First-principles data

Within SevenNet-0 (machine-learned potential), CsBiF4 [R-3m] is found to have an average volume per atom of 20.3 Å³/atom.
Within PET-OMat-S (machine-learned potential), Ge6Hf5Ni3Pt3Zr [Pmm2] is found to have an average volume per atom of 18.2 Å³/atom.
Within CHGNet 0.3.0 (machine-learned potential), m-HfO2 is found to have an average volume per atom of 11.7 Å³/atom. As measured, it has a volume of 11.53 Å³/atom (diffraction).
Within GFN1-xTB (tight binding), ordered Sn0.25Si0.75 [P-4m2] is found to have an average volume per atom of 24.1 Å³/atom.
Within PET-OMAD-S (machine-learned potential), ordered NbAs0.75P0.25 [Cm] is found to have an average volume per atom of 16.8 Å³/atom.
Within MACE-MPA-0 (machine-learned potential), Al3GaAs4 [P-43m] is found to have an average volume per atom of 23.5 Å³/atom.
Within DFT (PBEsol), MgSSeZn [I212121] is found to have an average volume per atom of 22.5 Å³/atom.
GeSiW [Ibam] was studied in DFT (PBEsol), where its average volume per atom equals 14.2 Å³/atom.